rutile-type silica | PBEsol | shear modulus (Hill average): 211.5 GPa | Young's modulus (Hill average): 511.9 GPa | elastic constant C11: 424.8 GPa | elastic constant C12: 200.2 GPa | elastic constant C13: 184.5 GPa | elastic constant C33: 716.3 GPa [observed: shear modulus 220 GPa (stishovite), Young's modulus 531 GPa (ultrasonic sound velocities), C11 455 GPa (single crystal, Brillouin scattering), C12 211 GPa (stishovite (rutile structure), 298 K), C13 203 GPa (stishovite (rutile structure), 298 K), C33 775 GPa (stishovite, Brillouin scattering)]
intermetallic BaCuBi (I4_1md) | PBEsol | elastic constant C33: 95.77 GPa | elastic constant C44: 23.03 GPa | Poisson's ratio (Hill average): 0.261 | longitudinal speed of sound in a polycrystal: 3.205 km/s | transverse speed of sound in a polycrystal: 1.822 km/s | elastic Debye temperature: 195.2 K